sphalerite (ZnS), uniaxial [001] strain of +1.6% | SCAN | theoretical E$_g$ 2.45 eV; vs measured: unstrained ZnS (β, F-43m): band gap 3.66 eV
trigonal NbS$_2$ (space group P$\bar{3}$m1) | PBE | average DOS within approximately ±0.2 eV of the Fermi level 0.540 states/eV per atom | average Fermi velocity 4.866 10⁵ m/s
rhombohedral Ge$_2$SiN$_4$ (space group R3m), +1.5% (11$\bar{2}$0) biaxial strain | PBEsol | electron effective mass 0.37 m0
trigonal InScN$_2$ (space group P3m1), 38% unlike-species pairs, P3m1 ordering | PBEsol (remark: doubtful: it includes the strain energy of another functional's geometry) | enthalpy of formation -0.89 eV per atom
L12-ordered PtFe$_3$ | LAK | average DOS within approximately ±0.2 eV of the Fermi level 0.897 states/eV per atom | average Fermi velocity 2.927 10⁵ m/s | spin polarization around the Fermi energy -75.61 % | largest local magnetic moment (spin contribution) 3.139 Bohr magnetons; vs measured: ordered moment 2.7 μB (for Fe)
ZrNCl, sheet, -1.5% uniaxial strain in its plane, at right angles to a shortest lattice vector | PBEsol | electron affinity 4.73 eV
trigonal WMoS$_2$Se$_2$ (space group P3m1), uniaxial [11$\bar{2}$0] strain of +2% | GFN1-xTB (tight binding) | cell volume per atom 18.5 Å3/atom
Fe4Pd2AlBi (space group R3m) | PET-OMat-S (machine-learned potential) (remark: without LO-TO splitting) | highest phonon wavenumber at q = 0 (without LO–TO splitting) 311 cm^-1
TbNi9Al2 (space group I41/amd) | PBE | cell volume per atom 12.7 Å3/atom
tetragonal Sr$_2$CuO$_2$Br$_2$ (space group I4/mmm) | PBE+D3(BJ) | cell volume per atom 19.5 Å3/atom; vs measured: volume 19.50 Å³/atom (diffraction)
rhombohedral FeMg$_3$S$_8$ (space group R$\bar{3}$), -3% (11$\bar{2}$0) biaxial strain | r2SCAN | theoretical E$_g$ 0.87 eV
tetragonal Zr$_2$CN (space group P4/mmm), -1.5% (100) biaxial strain | PET-MAD-S 1.6 (machine-learned potential) | E$_{strained}$ − E$_{unstrained}$ 8.151 meV per atom | average in-plane normal stress (+ tensile, − compressive) -7.077 GPa
rhombohedral In$_2$GaAlO$_6$ (space group R3), +2.4% (0001) biaxial strain | PBEsol | lattice parameter a 5.362 Å | lattice constant c 13.48 Å | theoretical density 6.268 g/cc | average nearest-neighbor distance ⟨d$_{NN}$⟩ 2.000 Å | d$_{min}$(In–first shell) 2.107 Å | longest center-to-vertex distance in the In coordination polyhedron 2.318 Å
AgAlO2 (space group P63/mmc), +0.5% biaxial strain in the (0001) plane | HSE06@PBE | theoretical minimum direct band gap 4.307 eV
CrSBr, sheet | PW91 | electron affinity 5.43 eV
trigonal Pt$_4$S$_3$Se$_5$ (space group P3m1) | LDA | average DOS within approximately ±0.4 eV of the Fermi level 0.195 states/eV per atom
rhombohedral AuBiSbCl (space group R3m), 1 GPa | LDA | cell volume per atom 30.4 Å3/atom
rock-salt KCl (space group Fm-3m), at 3 GPa | PBE | cell volume per atom 28.4 Å3/atom; vs measured: KCl (Fm-3m) at ambient pressure: volume 30.94 Å³/atom (diffraction)
Cs2MoZnF6 (space group Fm-3m) | PW91 | total magnetic moment per atom 0.20 μB per atom
cubic Al$_3$InP$_4$ (space group P$\bar{4}$3m), uniaxial [001] strain of -1% | GFN1-xTB (tight binding) | E$_{strained}$ − E$_{unstrained}$ 0.388 meV per atom | σ$_{uniaxial}$ (tensile > 0) -0.551 GPa
hexagonal PdNi (space group P$\bar{6}$m2), +0.75% (10$\bar{1}$0) biaxial strain | AM05 | total magnetic moment per atom 0.54 μB per atom
CrNbN2 (space group R-3m) | HSE06 | total magnetic moment per atom 0.46 μB per atom
rhombohedral TaNbMn$_2$Ru$_4$ (space group R$\bar{3}$m), -1% (0001) biaxial strain | PBE | perpendicular strain ε$_⊥$ along the (0001) normal 0.777 %
ZrSiC2 (space group R3m), +0.75% uniaxial strain along [0001] | LDA | E$_{strained}$ − E$_{unstrained}$ 0.735 meV per atom | σ$_{uniaxial}$ (tensile > 0) 2.466 GPa
monoclinic HfW$_2$TiO$_8$ (space group P2/m), +1.2% (001) biaxial strain | r2SCAN | longest center-to-vertex distance in the W coordination polyhedron 2.051 Å | perpendicular strain ε$_⊥$ along the (001) normal -1.587 %
T2-Mo$_5$B$_2$Si, 7.5 GPa | PBEsol | cell volume per atom 12.1 Å3/atom; vs measured: Mo5B2Si (I4/mcm) at ambient pressure: volume 12.46 Å³/atom (diffraction)
trigonal HfTe$_2$ (space group P$\bar{3}$m1) | SevenNet-0 (machine-learned potential) | cell volume per atom 30.4 Å3/atom
tetragonal Cs$_2$ZrF$_4$Br$_2$ (space group P4/mmm) | SCAN (remark: doubtful: it includes the strain energy of another functional's geometry) | enthalpy of formation -2.72 eV per atom
rhombohedral YGaN$_2$ (space group R$\bar{3}$m) | PBEsol (remark: without LO-TO splitting) | highest phonon wavenumber at q = 0 (without LO–TO splitting) 585 cm^-1
tetragonal MnFeCo$_2$ (space group P4mm), uniaxial [100] strain of +1% | PBEsol (remark: doubtful) | total magnetic moment per atom 0.69 μB per atom
CaCo2Ga3Al6 (space group P6/mmm) | PBE | lattice parameter a 7.952 Å | lattice constant c 3.801 Å
rhombohedral ZnSnO$_3$ (space group R32) | MACE-MPA-0 (machine-learned potential) | cell volume per atom 11.8 Å3/atom